Simulation summary

According to DFT-PBE, an ultrathin sheet of GeSb2SeTe3 (remark: doubtful) has an ionization potential of 4.45 eV.
According to DFT-PBEsol, RuMo2Pd [P4/mmm] has a calculated electronic band gap of 0.00 eV.
According to MACE-MPA-0 (machine-learned potential), cobalt metal [Fm-3m] (biaxially strained by -0.5% in the (110) plane) has a volume of 10.8 Å3/atom. When unstrained Co (Fm-3m) is measured, the volume is 11.13 Å³/atom (291 K, diffraction).
According to GLLB-SC, Sr2SnTiO6 [Fm-3m] (pressurized to 10 GPa) (remark: doubtful) has an average electron effective mass of 2.84 m0.